At the optB88-vdW level, NaO3 (sodium oxide) (#4) (at a pressure of 5 GPa) (remark: doubtful: the cell's symmetry or starting geometry may have kept it from a lower structure) shows an average volume per atom of 11.5 Å³ per atom. When NaO3 (Imm2) at ambient pressure is measured, the volume is 13.33 Å³/atom (diffraction).
At the PET-OMat-S (machine-learned potential) level, intermetallic Mn3FeAl4 (#123) (remark: doubtful: it relaxed to a cell whose proportions differ from the given one's by over 8%) shows an average volume per atom of 12.9 Å³ per atom.
According to HSEsol, MoRu2Ni (P-6m2) (at 3 GPa) has an average volume per atom of 12.8 Å³ per atom.
At the r2SCAN+D3(BJ) level, CsLiSnBr4Cl2 (C2) shows an average volume per atom of 34.9 Å³ per atom.